When triclinic C4H12F4O2S2Pb2 [P-1, No. 2] (at 4.5 GPa) is calculated with rVV10, the computed minimum vertical band gap is 3.656 eV.

We ran GW (G₀W₀@r²SCAN) on trigonal SrSbAsO6 [P-31m, No. 162] and found that its computed minimum vertical band gap is 5.621 eV.

When cubic BeO (beryllia) [F-43m, No. 216] is calculated with HSE06@PBE, the computed minimum vertical band gap is 9.458 eV. Experimentally, BeO (P63mc) has a band gap of 10.5 eV (300 K, average over anisotropy).

We ran HSE06+D3 on CGa4F6O [R3m] (at 1 GPa) and found that its computed minimum vertical band gap is 4.226 eV.

When trigonal K3Cl2Br [P-3m1, No. 164] is calculated with HSE06@PBE, the computed minimum vertical band gap is 5.810 eV.

When C4Cl4S3 [P-1] (at 1.5 GPa) is calculated with DFT-LDA, the computed minimum vertical band gap is 1.474 eV.

When monoclinic PbAl2O4 (lead aluminate) [P2_1/m, No. 11] (on the lattice of CaAl2O4) is calculated with HSEsol, the computed minimum vertical band gap is 4.219 eV.

We ran HSE12 on orthorhombic copper zinc silicon selenide (at 0.5 GPa) and found that its computed minimum vertical band gap is 2.105 eV and its median energy of optical transitions is 6.541 eV. Experiment gives Cu2ZnSiSe4 (wurtz-stannite, Pmn21) at ambient pressure a smallest direct gap of 2.35 eV (300 K).

When CaNi3SiGe3O12 [R-3] is calculated with MS1, the computed minimum vertical band gap is 0.875 eV.

We ran HSE06@PBE on monoclinic GaAl3As2P2 [Pm, No. 6] and found that its computed minimum vertical band gap is 2.127 eV.

We ran r²SCAN on tetragonal MgAc2O4 [I4/mmm, No. 139] and found that its computed minimum vertical band gap is 3.134 eV.

When ScGa2Al4P7 [Imm2] is calculated with HSE, the computed minimum vertical band gap is 2.111 eV.

We ran B3LYP on orthorhombic C5H12Cl2N2Pd [P2_12_12_1, No. 19] (at 4.5 GPa) and found that its computed minimum vertical band gap is 4.055 eV.

When monoclinic Li2Al2SeTe3 [C2, No. 5] is calculated with HSE, the computed minimum vertical band gap is 3.168 eV.

When tetragonal Au2ZnO4 [I4_1/a, No. 88] is calculated with HSE06@PBE, the computed minimum vertical band gap is 2.605 eV.

When triclinic C6H11NO5 [P1, No. 1] is calculated with MS2, the computed minimum vertical band gap is 5.440 eV.

When Cd3Zn2Se2Te3 [Imm2] is calculated with HSE, the computed minimum vertical band gap is 1.487 eV.

When tetragonal Pb6CdSe7 [I4/mmm, No. 139] is calculated with HSE, the computed minimum vertical band gap is 0.974 eV.

When 1T-hafnium diselenide [P-3m1, No. 164] (+4.5% uniaxial strain along [1-100], other dimensions held) is calculated with B1WC, the computed minimum vertical band gap is 2.043 eV. When unstrained HfSe2 (1T, P-3m1) is measured, the smallest direct gap is 2.02 eV (reflectivity).

When rhombohedral NaCl3 (sodium trichloride) [R-3m, No. 166] is calculated with HSE, the computed minimum vertical band gap is 3.950 eV.

When trigonal In7GaSe5S3 [P3m1, No. 156] (at 4.5 GPa) is calculated with r²SCANh, the computed minimum vertical band gap is 1.431 eV.

We ran r²SCANh+SOC on orthorhombic CH3GeNO [Pnma, No. 62] and found that its computed minimum vertical band gap is 6.353 eV.

When rock-salt CaO [Fm-3m] (-3.6% biaxial strain in the (110) plane) is calculated with HSE, the computed minimum vertical band gap is 5.523 eV, the hole eff. mass (directional harmonic avg.) is 0.858 m0 and the ⟨σ_∥⟩ (tension positive) is -10.03 GPa. Experimentally, unstrained CaO (NaCl structure, Fm-3m) has a smallest direct gap of 6.88 eV (2 K, at X).

We ran mBJ on Ca2ScTaO6 [P4/mmm] and found that its computed minimum vertical band gap is 3.371 eV.